Calculated properties

| formula | symmetry | system | method | remark | result | lab value |
|---|---|---|---|---|---|---|
| ZnCr2O4 | Fd-3m | - | RPBE | - | elastic constant C33 234 GPa; elastic constant C44 75.3 GPa; elastic constant C66 75.3 GPa | - |
| L21 Cu2MnIn | - | - | HSEsol | - | volume 15 Å³ per atom | volume = 15.02 Å³/atom (diffraction) |
| α-lithium iridate | - | - | vdW-DF3-opt2 | - | volume 9 Å³ per atom | - |
| Cs2Cd3Te4 | Ibam | lattice parameters and atomic positions from r2SCAN+rVV10 | HSE06 | - | calculated band gap 2.5 eV | band gap = 2.45 eV (single crystal, direct, undoped) |
| Re2Al | I4/mmm | - | r2SCAN | - | lattice constant a 2.984 Å; lattice constant c 9.564 Å | a = 2.98, c = 9.58 Å (powder) |
| alunite (KAl3(SO4)2(OH)6) | - | - | r2SCAN | - | lattice constant a 6.993 Å; lattice constant c 17.244 Å | a = 6.97 Å (alunite) |
| akimotoite (MgSiO3) | R-3 | - | LAK | - | formation energy -2.9 eV per atom | formation enthalpy = -1490 kJ/mol, or -3.0875 eV/atom (ilmenite, 298 K) |
| KCN | Pmmn | - | r2SCAN | - | volume 23 Å³ per atom | - |
| Ni2Mo3O8 | P63mc | - | revPBE | - | formation energy -1.4 eV per atom | - |
| wurtzite-stannite copper cadmium germanium sulfide | Pmn21 | - | PBE | - | formation energy -0.4 eV per atom | - |
| tetragonal trinickel phosphide | - | - | BLYP | - | spin moment of Ni 0.00 μB | - |
| tetrapotassium hexaniobate | Pna21 | - | PBE | - | volume 16 Å³ per atom | volume = 15.55 Å³/atom (diffraction) |
| LaNiO2 | P4/mmm | - | r2SCAN+D4 | - | spin moment of Ni 0.96 μB | - |
| B2 cesium bromide | - | - | optB88-vdW | - | elastic constant C33 32.6 GPa; elastic constant C44 9.8 GPa; elastic constant C66 9.8 GPa | C44 = 7.5 GPa (CsCl structure, single crystal, 298 K, adiabatic, ultrasonic) |
| α-bismuth triborate | C2 | lattice parameters and atomic positions from r2SCAN+rVV10 | r2SCAN | of the electrons alone, at long wavelengths | refractive index 1.86; birefringence 0.162 | refractive index = 1.7806 (at 589 nm, least principal value) |
| barium manganite | P63mc | - | PBEsol | - | formation energy -2.4 eV per atom | - |
| Na2WO4 | Fd-3m | on the r2SCAN+D4 structure | r2SCAN | - | electronic permittivity 2.75 | - |
| L12 CrPt3 | Pm-3m | - | optB88-vdW | - | magnetic moment 0.7 μB per atom | saturation moment per atom = 0.545 μB (Cu3Au type, 0 K, ordered state) |
| beta-triniobium octabromide | - | - | r2SCANh | - | lattice constant a 7.115 Å; lattice constant c 40.793 Å | a = 7.08, c = 38.975 Å (β) |
| rock-salt BaTe | Fm-3m | on the r2SCAN+rVV10 structure | G0W0 and the Bethe-Salpeter equation, for the lowest exciton, which may be dark or indirect | estimated for the indirect exciton, with the direct one at 3.24 eV | calculated optical gap 2.84 eV | - |
| KBaB5O9 | P21/c | r2SCAN-optimized structure | DD-RSH-CAM with spin-orbit coupling | - | calculated least direct gap 9.50 eV | - |
| hexagonal Mn3Ge | - | - | r2SCAN0 | - | magnetic moment 1.1 μB per atom | Mn3Ge (D0_22, I4/mmm): saturation moment per atom = 0.23 μB (298 K, composition Mn3.4Ge) |
| Ca10Ge16B6O51 | Pba2 | - | optB86b-vdW | - | lattice constant a 15.155 Å; lattice constant b 26.436 Å; lattice constant c 4.739 Å | - |
| spinel tin nitride | - | - | r2SCAN | - | lattice constant a 9.037 Å | a = 9.037 Å (powder, neutron diffraction) |